Simulation summary

DFT (LDA) gives Rb2MnSe2 (Ibam, #72) a net magnetic moment μ of 1.00 μB per atom.

DFT-PBEsol gives Pb2ZrTiO6 (Amm2, #38) (remark: doubtful: it includes the strain energy of another functional's geometry) an energy relative to the Pmm2 ordering of 5.068 meV per atom.

DFT-PBE predicts that Y3Co13C2 (P6/mmm) has a maximum site-projected spin moment of 1.570 Bohr magnetons.

optB88-vdW predicts that orthorhombic ZnSiN2 (Pna2_1, #33) has a theoretical E_g^dir of 3.835 eV.

DFT (r2SCAN) gives Hf3SiO8 (P2/m, #10) (at 10 GPa) a lattice parameter a of 4.566 Å, a b of 3.079 Å, a c-axis lattice parameter of 9.240 Å, a density of 8.843 g cm⁻³, a mean nearest-neighbour distance of 1.925 Å and an average nearest-neighbor distance at the 6-coordinate Hf site of 2.042 Å.

PBE+D3(BJ) gives alpha-SnO (P4/nmm) (+3.6% biaxial strain in the (001) plane, other dimensions held) a strain energy per atom of 21.75 meV per atom and a half-trace of the in-plane stress tensor (compression negative) of 5.410 GPa.

DFT (r2SCAN) predicts that Fe2Co2N (P4/mmm, #123) has a net magnetic moment μ of 1.77 μB per atom.

When unstrained ErGa2 (P6/mmm) is measured, a = 4.18, c = 4.016 Å (diffraction). DFT-PBEsol predicts that ErGa2 (P6/mmm) (-1% biaxial strain in the (10-10) plane) has a c-axis lattice parameter of 3.493 Å, a density of 8.864 g cm⁻³, a mean nearest-neighbour distance of 2.691 Å, a minimum first-shell distance around Ga of 2.509 Å, a d_max from Ga to its first coordination shell of 2.531 Å and an ε_⊥ (normal to the (10-10) plane) of 0.520 %.

WC gives Ga3AlO6 (Cm, #8) a hole eff. mass (directional harmonic avg.) of 3.355 mₑ.

DFT-PBE gives HfSnSi2O8 (P2) a lattice parameter a of 5.323 Å, a b of 5.386 Å, a c-axis lattice parameter of 5.324 Å, a density of 5.902 g cm⁻³, a mean nearest-neighbour distance of 1.841 Å and a conventional unit cell angle β of 117.5 °.

Experimentally, HfO2 (P21/c) has a shear modulus of 109.2 GPa (powder, sonic resonance at room temperature). Experimentally, HfO2 (monoclinic, P21/c) has a Young's modulus of 240 GPa (298 K). BLYP predicts that rutile HfO2 (P4_2/mnm, #136) has a polycrystalline shear modulus in the Voigt-Reuss-Hill approximation of 99.40 GPa, a Hill Young's modulus E_H of 255.6 GPa, a c11 of 255.1 GPa, a c12 of 174.4 GPa and a c13 of 130.3 GPa.

r2SCAN+rVV10 predicts that AlBNAs (R3m, #160) (at 2 GPa) has a volume strain ε_V of -2.268 %.

DFT-PBEsol predicts that WMoO6 (Cmm2, #35) (remark: doubtful) has an electron effective mass m* of 0.40 mₑ.

PET-OMat-S (machine-learned potential) gives TiVSi (R3m, #160) a lowest zone-center optical phonon frequency (negative if imaginary) of 60.20 1/cm.

DFT-PBE predicts that Li2NiCo3O8 (R3m, #160) has a net magnetic moment μ of 0.06 μB per atom.

DFT-PBE gives Si2GeSn (P3m1, #156) a lattice parameter a of 4.117 Å, a c-axis lattice parameter of 6.800 Å, a density of 4.118 g cm⁻³, a mean nearest-neighbour distance of 2.488 Å, a minimum first-shell distance around Sn of 2.565 Å and a d_max from Sn to its first coordination shell of 2.628 Å.

DFT (r2SCAN) gives Au2CuSn3 (Cm) (-1% biaxial strain in the (010) plane) a strain energy per atom of 1.568 meV per atom and a half-trace of the in-plane stress tensor (compression negative) of -1.223 GPa.

SevenNet-0 (machine-learned potential) predicts that NiAl2 (P-3m1, #164) has a volume of 13.8 Å³/atom.

MACE-MPA-0 (machine-learned potential) gives WCrGe2Si2 (Amm2, #38) a polycrystalline shear modulus in the Voigt-Reuss-Hill approximation of 127.0 GPa and a Hill Young's modulus E_H of 305.4 GPa.

hybrid DFT (HSE06) predicts that SnSiC2 (P6_3mc, #186) has a theoretical band gap of 1.95 eV.

HSE06@PBE predicts that SnGe2SiO8 (P3) (at 15 GPa) has a theoretical E_g^dir of 5.077 eV.

DFT-PBE predicts that CaMgB8 (Pmn2_1, #31) (-1.5% biaxial strain in the (001) plane) has a volume of 9.2 Å³/atom.

DFT (r2SCAN) gives Bi3N5 (Imm2, #44) (remark: doubtful) a mean density of states in a window of roughly ±0.2 eV centred on E_F of 0.177 states/eV per atom.

PET-OMat-S+D3(BJ) (machine-learned potential) predicts that YAgSe2 (P2_12_12_1, #19) has a volume of 23.8 Å³/atom.